DFT results

formula & symmetry & case & theory & remark & result & measured \\
\hline
alpha-NaH2N & - & Na_i^{0}, vs. pure elements, 32 atoms/cell & PBE+D3(BJ) & doubtful: it includes the strain energy of another functional's geometry & energy of formation 0.6 eV & - \\
cubic Ti2C & - & (001) surface, 6.4 Å thick & GGA-PBEsol & - & WF 3.9 eV & - \\
CoCuAl & F-43m & Cd substituting for Al, 1 in 8 & GGA-PBEsol & - & substitution energy E_sub 1.4 eV & - \\
GeS & - & neutral Ge vacancy in a sheet, 32-atom cell & HSE03 & - & calculated widest gap in the density of states around EF 1.709 eV; calculated energy separation between the highest filled and lowest empty states 0.586 eV & - \\
CrB-type ZrNi & - & - & GGA-PBE & doubtful: the average over energy may be far from the value at the Fermi level itself, and can even change the other way & electronic DOS in a window of about ±0.4 eV centered on the Fermi energy 0.801 states/eV per atom & - \\
ordered Hg0.25Zn0.75S & P-4m2 & Hg_Zn^{0} (site 1 of 2), +1.2% biaxial epitaxial strain on (001) (ordered-phase indexing), 32-atom simulation cell & HSE06@PBE & - & calculated widest gap in the density of states around EF 2.116 eV; calculated energy separation between the highest filled and lowest empty states 2.116 eV & - \\
S-MgCuAl2 & - & - & GGA-PBE & doubtful: it includes the strain energy of another functional's geometry & formation energy -0.1 eV/atom & formation enthalpy = -63.3 kJ/mol, or -0.164 eV per atom \\
NbMoCN & P63mc & - & GGA-PBE & - & atomic volume 11 Å3/atom & - \\
NiSnBr6 & R3 & 2D form, 2-layer & rev-vdW-DF2 & - & ionization potential (IP) 6.5 eV & - \\
3R-MoS2 & R3m & neutral Mo vacancy, under -1% of biaxial strain in the (0001) plane, 36-atom cell & GFN1-xTB (tight binding) & - & calculated widest gap in the density of states around EF 0.850 eV; calculated energy separation between the highest filled and lowest empty states 0.274 eV & - \\
Cu2ScInW4O16 & C2 & - & PET-OMAD-S (machine-learned potential) & - & atomic volume 11 Å3/atom & - \\
AuCuSn2 & P3m1 & Ag_Cu (site 3 of 3), substitution level 1/9 & r²SCAN & doubtful: it includes the strain energy of another functional's geometry & substitution energy E_sub 0.3 eV & - \\